Calculated properties

[PBEsol] NaAsTe2 [P4/mbm]: average DOS within approximately ±0.2 eV of the Fermi level = 0.785 states/eV per atom
[PBEsol] WMnO4 [Cmmm]: average DOS within approximately ±0.2 eV of the Fermi level = 0.331 states/eV per atom, spin polarization ratio near the Fermi energy = 39.09 %, maximum spin magnetic moment on a single atom = 3.694 Bohr magnetons [experimental value: WMnO4 (P2/c): ordered moment = 4.42 μB (for Mn)]
[WC] PdCoSi₂ [P2₁/m]: average DOS within approximately ±0.2 eV of the Fermi level = 0.318 states/eV per atom
[PBE] Hf₂N [P4₂/mnm], +3% uniaxial strain along [001]: average DOS within approximately ±0.2 eV of the Fermi level = 0.451 states/eV per atom, energy relative to the unstrained structure = 14.33 meV per atom, uniaxial stress (+ tensile, − compressive) = 9.657 GPa
[PBE] MnP-type IrSi: average DOS within approximately ±0.2 eV of the Fermi level = 0.402 states/eV per atom
[PBE] SnSeTe, sheet, on the lattice of ZrSeTe: average DOS within approximately ±0.2 eV of the Fermi level = 0.425 states/eV per atom
[PBE] TiW [Pm3̄m]: average DOS within approximately ±0.2 eV of the Fermi level = 1.689 states/eV per atom, ⟨vF⟩ = 4.409 10⁵ m/s, relative total energy (P4/mmm phase taken as zero) = -48.74 meV per atom
[LDA] CuCoNi₂ [P6̄m2]: average DOS within approximately ±0.2 eV of the Fermi level = 1.153 states/eV per atom, ⟨vF⟩ = 2.865 10⁵ m/s, spin polarization ratio near the Fermi energy = -69.83 %, maximum spin magnetic moment on a single atom = 1.723 Bohr magnetons
[WC] MnB₂ [P6/mmm] (remark: not the ground state): average DOS within approximately ±0.2 eV of the Fermi level = 0.331 states/eV per atom, ⟨vF⟩ = 4.650 10⁵ m/s, spin polarization ratio near the Fermi energy = -0.53 %, maximum spin magnetic moment on a single atom = 1.749 Bohr magnetons [experimental value: ordered moment = 2.6 μB (powder, for Mn, neutron diffraction)]
[GFN1-xTB (tight binding)] AlB₃N₂P₂ [P3m1], at 1.5 GPa: average DOS within approximately ±0.2 eV of the Fermi level = 0.109 states/eV per atom
[PBEsol] HfRu₂NiSi₄ [Pm], +0.5% uniaxial strain along [001]: average DOS within approximately ±0.2 eV of the Fermi level = 0.332 states/eV per atom, energy relative to the unstrained structure = 0.153 meV per atom, uniaxial stress (+ tensile, − compressive) = 0.732 GPa
[PBEsol] Cs₃Bi₂ [C2/c]: average DOS within approximately ±0.2 eV of the Fermi level = 1.167 states/eV per atom